rhombohedral ordered GaTe0.5Se0.5 (R3m) | HSE | calculated bandgap energy: 1.41 eV; vs lab value: GaTe0.5Se0.5 (alloy, monoclinic, C2/m): band gap = 1.8 eV (nanostructure, photoluminescence)
monoclinic ZnGaBr3 (zinc gallium bromide) (P21/c) | HSE | calculated bandgap energy: 4.09 eV
orthorhombic K2Li2SrNiAs2S2 (Pmma) | HSE | calculated bandgap energy: 1.44 eV
monoclinic Al(NH3)(NH2)F2 (Pc) | HSE | calculated bandgap energy: 6.91 eV
molybdenite (molybdenum disulfide) (P63/mmc) | HSE | calculated bandgap energy: 1.49 eV
tetragonal NbBO4 (I41/amd) | an optimally tuned hybrid with spin-orbit coupling | calculated bandgap energy: 4.65 eV
monoclinic pentavanadium octasulfide (V5S8) (C2/m) | r²SCAN | calculated bandgap energy: 0.00 eV
Ti3Au4C2 (R-3m) | r²SCAN | calculated bandgap energy: 0.00 eV
BaSr2Si3N6 (P21/c) | HSE | calculated bandgap energy: 4.04 eV
monoclinic K2Na2Bi2Si2O7(CO3)2 (C2) | r2SCANh | calculated bandgap energy: 4.61 eV
TcGaGe (Cmcm) | GGA-PBEsol | calculated bandgap energy: 0.16 eV
triclinic K3IrO5 (potassium iridium oxide) (P1), nonmagnetic calculation | r²SCAN | calculated bandgap energy: 0.00 eV
alpha-vanadyl sulfate (P4/n) | r2SCAN+U+rVV10 | calculated bandgap energy: 2.08 eV
Pb2P2S6 (P21/c) | HSE06 with spin-orbit coupling | calculated bandgap energy: 2.66 eV; vs lab value: band gap = 2.6 eV
monoclinic SrAuO2 (strontium gold oxide) (C2/m) | HSE | calculated bandgap energy: 2.86 eV
monoclinic Sr2Y2(CN2)5 (C2/m) | HSE | calculated bandgap energy: 3.33 eV
CdAs2 (I4122) | DD-r2SCANH with spin-orbit coupling | calculated bandgap energy: 0.98 eV; vs lab value: band gap = 1.0 eV (298 K)
AcFeO3 (R-3c) | HSE | calculated bandgap energy: 3.72 eV
CsLiPt8Cd2In13 (P4/nmm) | r2SCAN+rVV10 | calculated bandgap energy: 0.00 eV
hexagonal Sc2NI (P63/mmc) | r²SCAN | calculated bandgap energy: 0.00 eV
orthorhombic HfSb2O5 (Pbcn) | HSE | calculated bandgap energy: 3.25 eV
rhombohedral BiAl(BO3)2 (R-3) | HSE | calculated bandgap energy: 5.64 eV
monoclinic Ba2HfSnS6 (barium hafnium tin sulfide) (P21/c) | r2SCAN+rVV10 | calculated bandgap energy: 0.81 eV
rhombohedral BiAlO3 (R3c) | HSE | calculated bandgap energy: 4.14 eV